DFT results

At the PET-OMat-S (machine-learned potential) level, Ti3Cr3Al2C4 in P3m1 shows a bulk modulus K of 166 GPa.
According to PBE, PtAs2 in Pa-3 has a bulk modulus K of 136 GPa. Measurements on it find a bulk modulus of 224 GPa (cubic pyrite, powder, synchrotron X-ray diffraction in diamond anvil cell).
At the r2SCAN level, fcc Co shows a bulk modulus K of 213 GPa. Measurements on it find a bulk modulus of 187 GPa (fcc).
According to MACE-MPA-0 (machine-learned potential), Nb4TaN5 in I4/mmm has a bulk modulus K of 308 GPa.
At the PET-OMAD-S (machine-learned potential) level, ordered Ga0.25In0.75N in P-43m shows a bulk modulus K of 141 GPa.
According to SevenNet-l3i5 (machine-learned potential), CNbSiZr in R3m has a bulk modulus K of 169 GPa.
At the MACE-MPA-0 (machine-learned potential) level, fluorite-type CrH2 (remark: not the ground state) shows a bulk modulus K of 104 GPa.
According to LDA, perovskite MoNaO3 has a bulk modulus K of 224 GPa.